First-principles data

* MnF₂ (Pa3̄, no. 205): r²SCAN+U computed minimum direct band gap 3.55 eV; vs observed: MnF2 (rutile, P42/mnm): band gap 9.0 eV
* NbCl5 (P-1): r2SCAN E_f -1.52 eV atom⁻¹; vs observed: NbCl5 (C2/m): formation enthalpy -797.7 kJ/mol (at 298 K)
* CuCs₂SbBr₆ (R3m, no. 160): HSEsol E_f -1.18 eV atom⁻¹
* Tl3ZnBr5 (I4/mcm): r²SCAN+rVV10 E_f -0.99 eV atom⁻¹